How well do first-principles methods describe Bi7O5F11 (C2)?

Volume
- calculated, SevenNet-l3i5 (machine-learned potential): 15.44 Å³/atom
- calculated, rVV10: 15.29 Å³/atom
- calculated, AM05: 15.09 Å³/atom
- calculated, LAK: 15.34 Å³/atom
- calculated, PBEsol: 14.79 Å³/atom
- calculated, vdW-DF2: 16.17 Å³/atom
- calculated, r2SCAN+rVV10: 14.56 Å³/atom
- calculated, vdW-DF3-opt2: 14.93 Å³/atom
- calculated, r2SCAN: 14.89 Å³/atom
- calculated, MS2: 14.82 Å³/atom
- calculated, LDA: 14.11 Å³/atom
- calculated, PBE: 15.65 Å³/atom
- calculated, rev-vdW-DF2: 15.05 Å³/atom
- calculated, revPBE+D3: 15.2 Å³/atom
- experiment: 14.85 Å³/atom (293 K, diffraction)

Band gap
- calculated, PBE: 3.92 eV
- calculated, TASK, on the r2SCAN structure: 5.61 eV
- calculated, DD-RSH-CAM with spin-orbit coupling, on the r2SCAN structure: 5.98 eV
- calculated, optB88-vdW: 3.92 eV
- calculated, vdW-DF-cx: 3.96 eV
- calculated, r2SCANh: 5.31 eV
- calculated, LDA: 3.91 eV
- calculated, r2SCAN-L: 4.17 eV
- calculated, HSE06: 5.31 eV
- calculated, GW (G0W0 from r2SCAN): 6.03 eV
- calculated, r2SCAN: 4.53 eV
- calculated, r2SCAN's gap plus its shift to 300 K, by r2SCAN's harmonic phonons, and in part a learned potential's expansion of a structure that it relaxed and DFT didn't, on the r2SCAN structure: 3.64 eV
- calculated, GLLB-SC, on the r2SCAN structure: 6.62 eV
- calculated, mTASK, on the r2SCAN structure: 5.84 eV
- experiment: 4.05 eV (UV-vis diffuse reflectance)

Highest zone-center phonon (calculated without LO-TO splitting)
- calculated, r2SCAN: 595 cm⁻¹
- experiment: 595 cm⁻¹ (Raman spectroscopy)